Computed values

| crystal | symmetry | case | theory | remark | top optical phonon [cm-1] | observed |
|---|---|---|---|---|---|---|
| orthorhombic bismuth sulfide | - | under +1.2% shear between [010] and [100] | rVV10 | without LO-TO splitting | 279 | - |
| HfMg<sub>3</sub>Y<sub>2</sub> | P4/mmm, no. 123 | - | r2SCAN | without LO-TO splitting | 247 | - |
| Cu<sub>4</sub>MgSc | F-43m, no. 216 | uniaxial strain ∥ [111]: +2% | PBEsol | without LO-TO splitting | 304 | - |
| Ti2Pt2S3Se5 | Pm | - | r2SCAN+D3(BJ) | without LO-TO splitting | 342 | - |
| AlCuZn<sub>2</sub> | Pmmn, no. 59 | - | PBEsol | without LO-TO splitting | 275 | - |
| Ge<sub>4</sub>MnTi<sub>7</sub> | C2/m, no. 12 | +1.6% (001) biaxial strain | PET-OMAD-S (machine-learned potential) | without LO-TO splitting | 359 | - |
| Ta2Ru | P4/mmm | - | HSE06 | without LO-TO splitting | 211 | - |
| Ca2PtAu | P4/mmm | - | PBEsol | without LO-TO splitting | 246 | - |
| B5N3PAs | Imm2 | +1.5% biaxial strain in the (100) plane | PBEsol | without LO-TO splitting | 1001 | - |
| CuAgZnGeS4 | I-4 | - | PET-OMAD-S (machine-learned potential) | without LO-TO splitting | 357 | - |
| FrRbK$_{2}$OI$_{2}$ | I4mm, No. 107 | - | PBEsol | without LO-TO splitting | 263 | - |
| hexagonal gallium nitride | - | under +4.5% shear between [1-100] and [11-20] | PBEsol | without LO-TO splitting | 677 | unstrained GaN (P63mc): highest zone-centre phonon 692 cm⁻¹ (300 K, inelastic x-ray scattering) |
| Sn<sub>2</sub>Te<sub>5</sub>Zn<sub>3</sub> | I-4m2, no. 119 | - | PBEsol | without LO-TO splitting | 179 | - |
| scheelite hafnium germanate | - | - | SevenNet-l3i5 (machine-learned potential) | without LO-TO splitting | 752 | - |
| chlorine (Cl) | Fmmm, no. 69 | under 2 GPa pressure | SevenNet-0+D3(BJ) (machine-learned potential) | doubtful: it relaxed to a cell whose proportions differ from the given one's by over 8%; without LO-TO splitting | 471 | Cl (Cmce) at ambient pressure: highest zone-centre phonon 539 cm⁻¹ (Raman spectroscopy) |
| AgAuZnGeTe4 | I-4, #82 | on the lattice of AgAuCdGeTe4 | PBEsol | without LO-TO splitting | 192 | - |